With rVV10, we obtain for ZrSn2S2Se4 (space group P3m1) (+1.2% uniaxial strain along [0001]) (remark: without LO-TO splitting) a highest optical phonon frequency at Γ of 296 cm⁻¹. With SevenNet-l3i5 (machine-learned potential), we obtain for trigonal CsLiZnTe2 (space group P3m1) (remark: without LO-TO splitting) a highest optical phonon frequency at Γ of 288 cm⁻¹. Calculations on triclinic TaN2F4 (space group P-1) with vdW-DF2 (remark: without LO-TO splitting) yield a highest optical phonon frequency at Γ of 2410 cm⁻¹. Calculations on orthorhombic NiO2F (space group C2221) with HSE06 (remark: without LO-TO splitting) yield a highest optical phonon frequency at Γ of 1180 cm⁻¹. With r²SCAN, we obtain for tetragonal Zr3Sc3Ru2Pd4 (space group I4/mmm) (under biaxial strain of +1.6% in the (110) plane) (remark: without LO-TO splitting) a highest optical phonon frequency at Γ of 256 cm⁻¹. With PET-OMAD-S (machine-learned potential), we obtain for ZrCuSn (space group P63mc) (+1% biaxial strain in the (0001) plane) (remark: without LO-TO splitting) a highest optical phonon frequency at Γ of 206 cm⁻¹. With MACE-MPA-0 (machine-learned potential), we obtain for trigonal Be3Cu5S6Se2 (space group P3m1) (remark: without LO-TO splitting) a highest optical phonon frequency at Γ of 539 cm⁻¹. With PET-OMAD-S (machine-learned potential), we obtain for trigonal ZnCd2Se3 (space group P3m1) (remark: without LO-TO splitting) a highest optical phonon frequency at Γ of 228 cm⁻¹. Calculations on tetragonal BaMg4GeSi2 (space group P4/mmm) with PBEsol (remark: without LO-TO splitting) yield a highest optical phonon frequency at Γ of 393 cm⁻¹. With rVV10, we obtain for monoclinic InGaS3 (space group P21/m) (using the InGaSe3 cell parameters) (remark: without LO-TO splitting) a highest optical phonon frequency at Γ of 314 cm⁻¹. With PBEsol, we obtain for tetragonal Mg2AgGaTe4 (space group I-42m) (remark: without LO-TO splitting) a highest optical phonon frequency at Γ of 260 cm⁻¹. Calculations on rhombohedral CdPtF6 (space group R-3) with PBEsol (remark: without LO-TO splitting) yield a highest optical phonon frequency at Γ of 599 cm⁻¹. With PBEsol, we obtain for tetragonal Cs2TeCl4I2 (space group I4/mmm) (remark: without LO-TO splitting) a highest optical phonon frequency at Γ of 258 cm⁻¹. Calculations on AlB2 (space group P6/mmm) (-0.5% uniaxial strain along [0001]) with r²SCAN (remark: without LO-TO splitting) yield a highest optical phonon frequency at Γ of 1003 cm⁻¹. Experiment gives unstrained AlB2 (hexagonal AlB2-type, P6/mmm) a highest zone-centre phonon of 980 cm⁻¹ (Raman scattering). With r²SCAN, we obtain for tetragonal TaCo3 (space group I4/mmm) (remark: without LO-TO splitting) a highest optical phonon frequency at Γ of 260 cm⁻¹. Calculations on orthorhombic Ga4AlP4As (space group Imm2) (under biaxial strain of -1.6% in the (010) plane) with PBEsol (remark: without LO-TO splitting) yield a highest optical phonon frequency at Γ of 456 cm⁻¹. With r²SCAN, we obtain for tetragonal CaVNiAs2 (space group I-4m2) (remark: without LO-TO splitting) a highest optical phonon frequency at Γ of 324 cm⁻¹. With r²SCAN, we obtain for CsRhSe2 (space group R3m) (remark: without LO-TO splitting) a highest optical phonon frequency at Γ of 228 cm⁻¹. Calculations on orthorhombic Sr2TiO4 (space group Pbam) with PBEsol (remark: without LO-TO splitting) yield a highest optical phonon frequency at Γ of 657 cm⁻¹. In the lab, Sr2TiO4 (I4/mmm) shows a highest zone-centre phonon of 578 cm⁻¹ (powder, Raman). Calculations on CsAgO2 (space group C2/c) with LDA (remark: without LO-TO splitting) yield a highest optical phonon frequency at Γ of 598 cm⁻¹. With HSE06, we obtain for Sr2NbO4 (space group I4/mmm) (at 5 GPa) (remark: without LO-TO splitting) a highest optical phonon frequency at Γ of 659 cm⁻¹. Calculations on tetragonal LuTiSn (space group P4/nmm) with HSE06 (remark: without LO-TO splitting) yield a highest optical phonon frequency at Γ of 241 cm⁻¹. With PET-OMAD-S (machine-learned potential), we obtain for Sc3HfTi2P6 (space group C2/m) (remark: without LO-TO splitting) a highest optical phonon frequency at Γ of 379 cm⁻¹. Calculations on monoclinic Sc4TiO8 (space group C2/m) with r²SCAN (remark: without LO-TO splitting) yield a highest optical phonon frequency at Γ of 714 cm⁻¹. With PBEsol, we obtain for tetragonal YCuOTe (space group P4/nmm) (remark: without LO-TO splitting) a highest optical phonon frequency at Γ of 489 cm⁻¹. Calculations on trigonal Sr3STe2 (space group P-3m1) with PET-OMAD-S (machine-learned potential) (remark: without LO-TO splitting) yield a highest optical phonon frequency at Γ of 209 cm⁻¹. Calculations on tetragonal Zr4PtAg (space group P4/mmm) with PBEsol (remark: without LO-TO splitting) yield a highest optical phonon frequency at Γ of 228 cm⁻¹. Calculations on orthorhombic YInO3 (space group Pnma) ((010) biaxial strain, ε∥ = +1.6%, ε⊥ = 0) with PBEsol (remark: without LO-TO splitting) yield a highest optical phonon frequency at Γ of 575 cm⁻¹. As measured, unstrained YInO3 (P63cm) has a highest zone-centre phonon of 611 cm⁻¹ (powder, 295 K, Raman). With MACE-MPA-0 (machine-learned potential), we obtain for monoclinic Pd2AuIn4 (space group C2/m) ([010], [001] shear strain component = +3%) (remark: without LO-TO splitting) a highest optical phonon frequency at Γ of 147 cm⁻¹. Calculations on tetragonal TiRh2Ga (space group I4/mmm) with PET-OMat-S (machine-learned potential) (remark: without LO-TO splitting) yield a highest optical phonon frequency at Γ of 241 cm⁻¹. With PET-OMat-S (machine-learned potential), we obtain for tetragonal PrIrSi (space group P4/nmm) (remark: without LO-TO splitting) a highest optical phonon frequency at Γ of 345 cm⁻¹. Calculations on rhombohedral Sr3CuAg2As3 (space group R32) (under biaxial strain of -3% in the (10-10) plane) with PBEsol (remark: without LO-TO splitting) yield a highest optical phonon frequency at Γ of 241 cm⁻¹.